DFT results

We ran r²SCAN on the (112) surface of HfMoSi [Pnma] and found that its γ_surf is 2.45 J/m2.
We ran r²SCAN on BaSrCu2O4 [P4/mmm] and found that its net magnetic moment μ is 0.00 μ_B/atom.
We ran r²SCAN on Y2RhGa3 [Cm] and found that its formation enthalpy is -0.83 eV/atom.
We ran HSE on famatinite Cu3SbS4 [I-42m] and found that its computed minimum vertical gap between the valence and conduction bands is 0.42 eV. In experiments on it, the band gap is 0.74 eV (famatinite, 298 K).
When Cu3PSe4 [I-42m] is calculated with r²SCAN, the computed minimum vertical gap between the valence and conduction bands is 0.28 eV. When Cu3PSe4 (Pmn21) is measured, the band gap is 1.35 eV (optical band gap).
When Ga4Fe3Sc2 [Cmc2_1] is calculated with r²SCAN, the current spin polarization along the optimal direction is 7 %, the maximum altermagnetic splitting ΔE_max is 0.27 eV, the average altermagnetic (AM) splitting of opposite-spin bands is 0.034 eV and the energy of the lowest non-altermagnetic order relative to the lowest altermagnetic order is 0.0 meV per magnetic atom.
When the GaMg2AgS4(112) surface [I-42m] is calculated with r²SCAN, the γ_surf is 0.75 J/m2.
When Li4CdO3 [Imm2] is calculated with r²SCAN, the volumetric mass density is 3.72 g/cc, the decomposition energy ΔE_d (compound minus competing phases) is 88 meV per atom and the cohesive energy (E_coh) is 3.70 eV/atom.
When Sr2PbO4-type Mn2GeO4 is calculated with r²SCAN+U, the computed minimum vertical gap between the valence and conduction bands is 1.50 eV.
When K4Pb3O8 [R-3m] is calculated with the RPA on the volume (on r²SCAN's orbitals), the volume in the random-phase approximation is 17.69 Å³/atom.
When Sb4Te3 [R-3m] is calculated with r²SCAN+rVV10, the net magnetic moment μ is 0.00 μ_B/atom.
We ran r²SCAN on InCo4Fe3 [P4/mmm] and found that its shear modulus μ is 102 GPa and its Young's modulus of elasticity is 258 GPa.
When ZnCu2GeSe2S2 [Pmn2_1] is calculated with HSE, the computed E_g is 1.45 eV. Experimentally, ZnCu2GeSe2S2 (alloy, I-4) has a band gap of 1.69 eV (film, external quantum efficiency edge).
When Sr2BN2Br [R-3m] is calculated with a fit to the RPA's screening (on r²SCAN's bands), the reciprocal screening length is 1.26 Å⁻¹.
When Al2SiS [I-42d] is calculated with AFQMC on cohesion (against r²SCAN), the AFQMC correction to the cohesive energy is 0.06 eV/atom.
When Nb2AgLaO7 [P4/mmm] is calculated with HSE, the computed minimum vertical gap between the valence and conduction bands is 3.33 eV.
When Zn2Si2AsP3 [C2] is calculated with HSE, the computed minimum vertical gap between the valence and conduction bands is 1.89 eV and the computed fundamental gap including spin–orbit effects is 1.87 eV.
When Na3Ca4P3O15Te [P6_3] is calculated with r²SCAN, the volumetric mass density is 3.34 g/cc, the decomposition energy ΔE_d (compound minus competing phases) is -3 meV per atom and the cohesive energy (E_coh) is 5.30 eV/atom.
When BeGeP2 [I-42d] is calculated with HSE, the computed E_g is 1.62 eV.
We ran r²SCAN on IrSr2TlO6 [P-1] and found that its computed minimum vertical gap between the valence and conduction bands is 0.41 eV.
We ran r²SCAN on FeTaB [P-62m] and found that its net magnetic moment μ is 0.11 μ_B/atom.
When CuB4O7 [Cmcm] is calculated with r²SCAN+U, the bulk modulus is 227 GPa.
When AlBaSi5O2N7 [P1] is calculated with r²SCAN, the bulk modulus is 164 GPa.
When Ga2Ni3Zr [P6_3/mmc] is calculated with r²SCAN, the shear modulus μ is 73 GPa and the Young's modulus of elasticity is 191 GPa.